DFT (PBE) gives LiHTa$_{2}$O$_{6}$ in R3, No. 146 (under an applied pressure of 5 GPa) a cell volume per atom of 9.6 Å³ per atom.
DFT (PBE) gives Cd$_{2}$Zn$_{6}$SeS$_{5}$Te$_{2}$ in Cmm2, No. 35 a cell volume per atom of 24.2 Å³ per atom.
MACE-MPA-0 (machine-learned potential) gives tetragonal tungsten trioxide in P4/nmm, No. 129 (-4.5% biaxial strain parallel to (110)) (remark: doubtful) a cell volume per atom of 13.3 Å³ per atom. Measurements on unstrained WO3 (P4/nmm) find a volume of 13.83 Å³/atom (diffraction).
SevenNet-l3i5 (machine-learned potential) predicts that SrCaFe$_{2}$O$_{6}$ in P4/mmm, No. 123 (-3% biaxial strain parallel to (100)) has a cell volume per atom of 11.3 Å³ per atom.
DFT (PBEsol) gives IGZO in R3m, No. 160 (-1.2% uniaxial deformation along [0001]) a cell volume per atom of 11.7 Å³ per atom.
DFT (PBEsol) gives TiAl3O6 in R3 a cell volume per atom of 9.1 Å³ per atom.
SevenNet-0 (machine-learned potential) predicts that ordered Sn$_{0.5}$Si$_{0.5}$O$_{2}$ in R-3m, No. 166 (under an applied pressure of 2 GPa) has a cell volume per atom of 22.4 Å³ per atom.
r2SCAN meta-GGA predicts that GaAlO$_{3}$ in R3c, No. 161 has a cell volume per atom of 9.1 Å³ per atom.
PET-OMAD-S (machine-learned potential) predicts that AuCu$_{2}$ in P-3m1, No. 164 has a cell volume per atom of 13.6 Å³ per atom.
r²SCAN+D3(BJ)-ATM gives Ge$_{2}$CSe$_{6}$ in C222, No. 21 a cell volume per atom of 29.5 Å³ per atom.
DFT (PBE) predicts that HfGeZr2O8 in P-42m has a cell volume per atom of 11.0 Å³ per atom.
DFT (PBE) gives InGaBSb$_{3}$ in Cm, No. 8 (+2% uniaxial deformation along [010]) a cell volume per atom of 27.9 Å³ per atom.
r2SCAN meta-GGA predicts that wurtzite BeO in P63mc has a cell volume per atom of 7.0 Å³ per atom. As measured, BeO (P63mc) has a volume of 6.90 Å³/atom (diffraction).
PET-OMat-S (machine-learned potential) predicts that fluorite HfH2 in Fm-3m has a cell volume per atom of 8.8 Å³ per atom. In experiments on HfH2 (I4/mmm), the volume is 8.77 Å³/atom (diffraction).
DFT (PBEsol) predicts that Sc$_{3}$Ta$_{3}$Al$_{2}$N$_{2}$ in Amm2, No. 38 (+2% uniaxial deformation along [100]) has a cell volume per atom of 15.4 Å³ per atom.
DFT (PBEsol) gives AlGa$_{2}$N$_{3}$ in P3m1, No. 156 a cell volume per atom of 11.1 Å³ per atom.
MACE-MPA-0 (machine-learned potential) gives Sc$_{2}$MgCdIn$_{2}$O$_{8}$ in Pm, No. 6 a cell volume per atom of 13.8 Å³ per atom.
DFT-LDA gives molysite (FeCl3) in R-3 a cell volume per atom of 20.4 Å³ per atom. In experiments on FeCl3 (R-3), the volume is 23.12 Å³/atom (diffraction).
DFT-LDA predicts that Janus SnSSe (-0.75% biaxial strain parallel to (0001)) has a cell volume per atom of 22.9 Å³ per atom.
r2SCAN meta-GGA gives wurtzite Si$_{0.5}$Ge$_{0.5}$ in P6$_{3}$mc, No. 186 (-2.4% uniaxial deformation along [0001]) a cell volume per atom of 20.9 Å³ per atom.
PET-OMat-S (machine-learned potential) predicts that LiTaN$_{2}$ in R-3m, No. 166 has a cell volume per atom of 12.7 Å³ per atom.
DFT (PBE) gives BaSrRu$_{2}$O$_{6}$ in P4/mmm, No. 123 (-3% biaxial strain parallel to (001)) a cell volume per atom of 12.5 Å³ per atom.
DFT (PBEsol) predicts that ZrNbRu$_{2}$Si$_{2}$ in Pm, No. 6 (+1% biaxial strain parallel to (010)) has a cell volume per atom of 15.1 Å³ per atom.
r2SCAN meta-GGA gives B2 CoAl in Pm-3m a cell volume per atom of 11.2 Å³ per atom.
rigid-ion Morse (force field) gives ordered Mg$_{0.5}$Zn$_{0.5}$O in Pmn2$_{1}$, No. 31 (-1.6% uniaxial deformation along [001]) a cell volume per atom of 11.8 Å³ per atom.
DFT (PBEsol) gives Tl$_{4}$C$_{2}$TeSe in R3m, No. 160 a cell volume per atom of 25.4 Å³ per atom.
SevenNet-0 (machine-learned potential) predicts that Y$_{2}$Sc$_{3}$InN$_{6}$ in Cm, No. 8 (-1.2% biaxial strain parallel to (001)) has a cell volume per atom of 12.7 Å³ per atom.
DFT-LDA gives zirconium monogermanide in Pnma, No. 62 a cell volume per atom of 17.9 Å³ per atom.
SevenNet-0 (machine-learned potential) gives cesium hexabromoselenate in Fm-3m, No. 225 a cell volume per atom of 37.8 Å³ per atom.
PBE+D3(BJ) gives HfSSe in P3m1, No. 156 (-2.4% biaxial strain parallel to (0001)) a cell volume per atom of 22.0 Å³ per atom.
SevenNet-l3i5 (machine-learned potential) predicts that ScAlN2 in P4/mmm has a cell volume per atom of 10.2 Å³ per atom.
PBE+D3(BJ) predicts that NbSSe in P-6m2, No. 187 (+0.75% biaxial strain parallel to (0001)) has a cell volume per atom of 19.6 Å³ per atom.